Compound; Space group; experiment; Theory; Remark; ΔHf [eV/atom]
Sn₂PdAu; P3̄m1, trigonal; -; PBE; -; -0.36
Sr2BiTaO6; Pmm2; -; r2SCAN; doubtful: it includes the strain energy of another functional's geometry; -2.64
TaNaSeS; P6̄m2, hexagonal; -; PET-OMAD-S+D3(BJ) (machine-learned potential); -; -1.20
CoRuMo₄; R3̄m, rhombohedral; -; LDA; -; 0.71
CSi2; P3m1; -; PBEsol; -; 0.19
ZrHfSi₂O₈; I4̄m2, tetragonal; -; LAK; doubtful: it includes the strain energy of another functional's geometry; -3.52
NiCo₂Mo₂Si₄; P3m1, trigonal; -; MACE-MPA-0 (machine-learned potential); -; -0.18
TlMn₂V; Fm3̄m, cubic; -; BLYP; doubtful; 0.38
iron trigallide (FeGa₃); P4₂/mnm, tetragonal; formation enthalpy -99.2 kJ/mol (powder, 298 K, direct synthesis calorimetry); PET-OMat-S (machine-learned potential); -; -0.23
SnHfPb₂O₆; Pmm2, orthorhombic; -; PBEsol; -; -2.08
Sn₃ZnO₄; Pmm2, orthorhombic; -; r²SCAN+D3(BJ); -; -1.33
Ba2ZrSnO6; P4/mmm; -; MACE-MPA-0+D3(BJ) (machine-learned potential); -; -2.97
AuHf₂; I4/mmm, tetragonal; -; PBE; -; -0.45
Ga₈CoLu₂; P4/mmm, tetragonal; -; PET-OMat-S (machine-learned potential); -; -0.44
Hg₅S₄Se; R3m, rhombohedral; -; r²SCAN+D4; doubtful: it includes the strain energy of another functional's geometry; -0.22
tungsten triselenide (WSe₃); P4/ncc, tetragonal; -; PBEsol; -; -0.05
Cd₃Pb₃S₂Se₄; P4mm, tetragonal; -; r2SCAN; -; -0.63
Hf₂CaBaO₆; P4/mmm, tetragonal; -; WC; doubtful: it includes the strain energy of another functional's geometry; -3.39
BiVSe4; P-6m2; -; PBE+D3(BJ); -; -0.24
GeZrO4; Cmmm; -; r2SCAN; -; -2.71
niobium monocarbide (NbC); P6̄m2, hexagonal; NbC (cubic face-centered, Fm-3m): formation enthalpy -33.7 kcal/mol, or -0.731 eV/atom; WC; doubtful: it includes the strain energy of another functional's geometry; -0.21
VLaBa₂O₆; I4/m, tetragonal; -; PBEsol; -; -2.93
Ag₄LiSb₂; R3̄m, rhombohedral; -; PET-MAD-S 1.6 (machine-learned potential); -; -0.09
HfWO₄; P2/c, monoclinic; -; PBE; -; -2.56
BaSnSTe; Pmm2; -; PBE; -; -1.09
SbB₂N₃; P3m1, trigonal; -; rev-vdW-DF2; -; -0.01
Sr₃LiSbO₆; R3̄c, rhombohedral; -; SevenNet-l3i5 (machine-learned potential); -; -2.40
Mn2CoPt; P4/mmm; -; SevenNet-l3i5 (machine-learned potential); -; -0.22
In₃GaO₆; Cm, monoclinic; -; LAK; doubtful: it includes the strain energy of another functional's geometry; -1.94
Al₃GaB₄N₈; Pmm2, orthorhombic; -; LDA; doubtful: it includes the strain energy of another functional's geometry; -0.91
Mg4As2S; P3m1; -; PBE; doubtful: it includes the strain energy of another functional's geometry; -0.60
Sr3ZrRhO7; I4mm; -; PBEsol; -; -2.55